CsSeH (P21/m) by DFT-HSE06 → theoretical energy band gap 3.7 eV
ScVO4 (C2/m, #12) by r²SCAN+rVV10 → theoretical energy band gap 3.2 eV; vs expt.: ScVO4 (I41/amd): optical gap 3.49 eV (77 K, lowest band of the luminescence excitation spectrum)
Hf3H2S2 (I4_1/acd, #142), face: (0 0 1) by DFT-r2SCAN (remark: with most of the surface rearranged) → average surface energy of the equilibrium crystal shape 0.65 J/m^2, Wulff shape elongation 1, formation energy of a 5 nm nanoparticle -0.883 eV/atom, proportion of the equilibrium crystal habit covered by {001} faces 33 %
Cs2LiAlAs2(010) surface (Ibam, #72) by r²SCAN+rVV10 → E_surf 0.2 J/m^2
Dy2O3 (P-3m1, #164) by a search for hops corrected in HSE06 (with a learned potential, which alone relaxed some or all structures) → HSE06 hydrogen interstitial migration energy for three-dimensional diffusion 0.69 eV
KSc18Te21 (P-62m, #189) by r²SCAN+rVV10 → V/N 28 Å^3/atom
LaTiClF6 (P2_1/m, #11) by DFT-r2SCAN → net magnetization 0.0 μB per atom
SrC2 (P4_2/mmc, #131) by DFT-HSE06 → electron complexity factor (HSE06) 1, minimum eigenvalue of the electron effective mass tensor at the HSE06 level 0.35 mₑ, largest principal electron effective mass (HSE06) 0.57 mₑ, minimum vertical separation between the two lowest conduction bands near the CBM (HSE06) 1.5 eV, assured electron Fermi-surface complexity factor Nv*K* at the HSE06 level 1, assured electron DOS mass mde calculated with the HSE06 hybrid functional 0.48 mₑ
BiCuOS(114) surface (P4/nmm, #129) by DFT-r2SCAN → E_surf 0.6 J/m^2
Cu2GaAlO4 (P-3m1) by DFT-r2SCAN → density 5.74 g/cm3, E_compound − E_competing phases 11 meV per atom, cohesive energy 5.07 eV/atom
La2CoO4(103) surface (I4/mmm, #139) by DFT-r2SCAN → E_surf 0.8 J/m^2
Ba2O(130) surface (Ibam, #72) by r²SCAN+rVV10 → workfunction 2.4 eV
BeSiAsP (Cc), (22-3) surface by DFT-r2SCAN → E_surf 1.2 J/m^2
CaZnMoO5 (C2/m, #12) by DFT-r2SCAN → V/N 17 Å^3/atom
Sc6Al2N (Fm-3m, #225) by DFT-r2SCAN (remark: the magnetic order is undecided) → max. atomic moment 0.06 Bohr magnetons, magnetization 0.06 T, Fermi-level spin polarization magnitude 2 %, energetic preference for ferromagnetism over the lowest-lying alternative ordering 1 meV per magnetic atom
RuPt2 (P-3m1), face: (0 0 1) by DFT-r2SCAN → average surface energy of the equilibrium crystal shape 1.87 J/m^2, flatness of the minimum-surface-energy crystal shape 1.22, Wulff shape elongation 1, particle sphericity from the Wulff construction 0.89, formation energy of a 5 nm nanoparticle 0.260 eV/atom, proportion of the equilibrium crystal habit covered by {0001} faces 29 %
SrPbYTaO6 (R3, #146) by DFT-r2SCAN → V/N 14 Å^3/atom
BaMgSn (P4/nmm, #129) by DFT-r2SCAN → average formation energy E_f for a vacancy set 1.64 eV
α-ZnAl2S4 by a hybrid's calculation of manganese's light (HSE06 ΔSCF on r²SCAN+U's structure, scaled to measurement) → Mn²⁺ emission energy 2.1 eV
Cd2TeS (Pmc21) by DFT-r2SCAN → elastic shear modulus 15 GPa, modulus of elasticity 42 GPa
ZnAlPSe (R3m) by r²SCAN+rVV10 → E_compound − E_competing phases 18 meV per atom
TlInP2 (R3m, #160) by DFT-r2SCAN → bulk modulus B0 61 GPa
LaSbSe4 (P21/m) by r²SCAN+D4 → elastic shear modulus 30 GPa, modulus of elasticity 77 GPa
Gd3Sb5O12 (I-43m, #217) by DFT-r2SCAN → elastic shear modulus 45 GPa, modulus of elasticity 111 GPa